Experiment gives TeI4 (phase not stated) a formation enthalpy of -42 kJ/mol (298 K, e.m.f. of galvanic cells). Within r2SCAN-L, TeI4 (tellurium tetraiodide) (I4_1/amd, no. 141) is found to have an E_form of -0.1 eV per atom.

Within LAK, BaV6O11 (P6_3/mmc, no. 194) is found to have an E_form of -2.8 eV per atom.

Heusler Ni2VSn was studied in HSEsol, where its E_form equals -0.3 eV per atom.

Cs2HgCl4 (Pnma) was studied in DFT-LDA, where its E_form equals -1.6 eV per atom.

When W18O49 (P2/m) is measured, the formation enthalpy is -13800 kJ/mol (monoclinic). W18O49 (P2/m) was studied in r2SCAN+U, where its E_form equals -2.2 eV per atom.

Experimentally, ThS2 (Pnma) has a formation enthalpy of -626.3 kJ/mol, or -2.164 eV/atom (298 K). Within GGA-PBEsol, PbCl2-type thorium disulfide (Pnma, no. 62) is found to have an E_form of -2.1 eV per atom.

Experiment gives TiSi2 (Fddd) a formation enthalpy of -0.62 eV/atom (orthorhombic). Within HSE06+D3, C54 TiSi2 (Fddd) is found to have an E_form of -0.7 eV per atom.

BaCuSF (barium copper sulfur fluoride) (P4/nmm, no. 129) was studied in vdW-DF3-opt2, where its E_form equals -2.2 eV per atom.

Ba3ThSe7 (Imm2, no. 44) was studied in SCAN, where its E_form equals -1.9 eV per atom.

When Sb2Se3 (Pnma) is measured, the formation enthalpy is -128.7 kJ/mol (298.15 K). Within HSEsol, orthorhombic antimony selenide (Pnma, no. 62) is found to have an E_form of -0.3 eV per atom.

In the lab, CdS (F-43m) shows a formation enthalpy of -147.6 kJ/mol, or -0.7651 eV/atom (powder, 298 K, oxide melt drop solution calorimetry). zinc-blende CdS (F-43m) was studied in LAK, where its E_form equals -0.9 eV per atom.

Within r2SCAN+D4, Cs2MgGe3Se8 (P2_12_12_1, no. 19) is found to have an E_form of -0.8 eV per atom.